First-principles data

PBE+D3(BJ) gives GaS in R-3m a lattice constant a of 3.597 Å, a lattice constant c of 23.03 Å, a density of 3.930 g/cm³, a mean distance to the nearest neighbour of 2.343 Å and a mean spacing of the layers of 7.676 Å. In experiments on GaS (R-3m), a = 3.605, c = 23.45 Å (3-layer polytype, powder X-ray diffraction). In experiments on GaS (P63/mmc), the density is 3.86 g/cm³ (298 K).
PBE+D3(BJ) predicts that a free-standing 2D crystal of AgF2 in P21/c (2 layers thick) has a mean distance to the nearest neighbour of 2.092 Å, a height between the outermost atoms of 5.185 Å and a mean spacing of the layers of 3.458 Å.
BLYP gives rhombohedral AlLaO3 in R-3c a mean electron effective mass of 0.90 m_e.
SevenNet-l3i5 (machine-learned potential) gives Ni3Pd in Pmmn a volume of 12 Å³/atom.
HSE predicts that the (0001) surface of β-Si3N4 in P63/m (4.4 Å film) has an ionization energy of 6.6 eV.
GGA-PBEsol predicts that the (100) surface of PtNi6 in C2/m (15.0 Å film) has a mean distance to the nearest neighbour of 2.434 Å, a distance between the film's outermost nuclei of 14.24 Å and a shortest distance between two atoms of 2.397 Å.
GGA-PBEsol predicts that the (110) surface of ZrPtSi in F-43m (6.4 Å film) has a surface energy of 2.2 J/m2.
GGA-PBE predicts that substitutional As on the Se site in BiCuOSe in P4/nmm (substituted fraction x = 1/8) has a substitution energy of 0.9 eV.
GGA-PBE predicts that GeTe in Pnma (remark: doubtful) has a computed smallest direct gap of 0.615 eV.
DFT-LDA gives a free-standing 2D crystal of Sb2Se3 in Pnma (1L) an electron affinity of 4.7 eV. In experiments on Sb2Se3 (Pnma), the electron affinity is 4.15 eV.
GLLB-SC gives a sheet of alpha-SnSe in Pnma (1 layer) a computed smallest direct gap of 1.708 eV. In the lab, bulk SnSe (orthorhombic layered Pmcn, Pnma) shows a smallest direct gap of 1.05 eV (300 K, polarised white-light reflection/transmission).
r²SCAN gives Cs2AgSbCl6 double perovskite in Fm-3m a hole mass (harmonic mean over directions) of 0.415 m_e.
HSE06@PBE predicts that a free-standing 2D crystal of SSeW in P-3m1 (2 layers thick) has a computed band gap of 1.6 eV. Experimentally, SSeW (P3m1) has an optical gap of 1.84 eV (film, 1 layer, photoluminescence band centre).
rVV10 predicts that a free-standing 2D crystal of LiO2Sb in P4mm (3 layers thick) has a mean electron effective mass of 0.36 m_e.
HSE06@PBE predicts that the (110) surface of LuNbO4 in I41/amd (10.1 Å film) has an electron affinity of 2.9 eV.
PBE+D3 gives ordered Cd0.75Zn0.25O (010) in C2/m (4.9 Å slab) an electron affinity of 4.8 eV.
HSE predicts that BrHfN in Pmmn has a computed widest gap near the Fermi level of 3.216 eV and a computed gap between filled and empty levels of 3.216 eV.
PBE+U gives Cl4MnNa2 (010) in Pbam (6.0 Å slab) a net magnetic moment of 0.7 μB/atom.
GGA-PBEsol predicts that As4Ga3In2Sb in Cm has a formation energy of -0.2 eV/atom.
revPBE gives AgAuSn (100) in I4mm (9.2 Å slab) a work function of 3.9 eV.
GGA-PBE predicts that a (110) film of ScPdSb (about 9 Å thick (on the ordered crystal's own axes), with Ta for the outermost Sb) has a work function of 3.8 eV.
PBEsol+D3 gives a neutral Zn interstitial in STe5Zn6 in P-4m2 (24-atom simulation cell) a net spin moment of the cell of 0.000 μB and a largest spin moment on one atom of 0.000 μB.
GGA-PBEsol predicts that CHfNZr (11-20) in R3m (4.9 Å slab) has a work function of 3.4 eV.
GGA-PBEsol gives ordered Al0.5Ga0.5N (11-20) in P3m1 (4.7 Å slab) a mean distance to the nearest neighbour of 1.843 Å, a distance between the film's outermost nuclei of 3.240 Å and a shortest distance between two atoms of 1.801 Å.
RPBE predicts that substitutional N on the O site (site 3 of 5) in H2Li2O5Se in P21 (dopant: N, 10%) has a net spin moment of the cell of 1 μB and a largest spin moment on one atom of 0.293 μB.
WC predicts that the (111) surface of W in Im-3m (3.6 Å film) has a work function of 4.3 eV. In the lab, it shows a work function of 4.49 eV (bcc, (111) face, mean of 11 values, field emission).
GGA-PBEsol predicts that CCaFKO3 (11-20) in P-6m2 (12.7 Å slab) has an electron affinity of 1.7 eV.
PET-OMat-S (machine-learned potential) predicts that substitutional Ga on the Hg site in wurtzite HgS (substituted fraction x = 1/18) has a substitution energy of -1.3 eV.
GGA-PBE gives ordered ZnSe0.5Te0.5 in P3m1 a lattice constant a of 4.202 Å and a lattice constant c of 13.79 Å.
GGA-PBEsol predicts that a (0001) thin film of Ru (ca. 8 Å thick, outermost ruthenium exchanged for cobalt) has a net magnetic moment of 0.9 μB/atom.
rev-vdW-DF2 predicts that ordered WSe0.5Te1.5 in Pmm2 has a mean electron effective mass of 0.48 m_e.
GGA-PBEsol gives the (110) surface of ScTaFe2 in Fm-3m (8.6 Å film) (remark: doubtful) a work function of 4.3 eV.